Simulation summary

According to PBEsol, AlGaLaY [F4̄3m, no. 216] has a calculated band-gap energy of 0.00 eV. At the HSE06 level, ordered InP₀.₈Sb₀.₂ [Cm, no. 8] (+2% uniaxial deformation along [100]) shows a calculated band-gap energy of 0.61 eV. According to GAM, alpha-Li₃Sb (remark: doubtful: the gap is so narrow that the bands may be crossed or inverted) has a calculated band-gap energy of 0.07 eV. Measurements on it find a band gap of 1.0 eV (hexagonal, n-type). According to LDA, GeZr [Cmcm, no. 63] ((001) biaxial strain, ε = +1.5%) has a calculated band-gap energy of 0.00 eV. In experiments on unstrained GeZr (Pnma), the band gap is 0 eV (metallic, no gap). At the HSEsol level, C₃TaTi₂W₃ [P3m1, no. 156] shows a calculated band-gap energy of 0.00 eV. According to r²SCAN, Au₄InPd [P1̄, no. 2] has a calculated band-gap energy of 0.00 eV. At the HSE06 level, C₂Nb₃P₂Zr [P3m1, no. 156] shows a calculated band-gap energy of 0.00 eV. At the LAK level, Ruddlesden-Popper O₄Sr₂Ti (+1.5% (110) biaxial strain, out-of-plane dimension fixed) shows a calculated band-gap energy of 2.55 eV. Measurements on unstrained O4Sr2Ti (I4/mmm) find a band gap of 3.5 eV (powder, UV-Vis against BaSO4).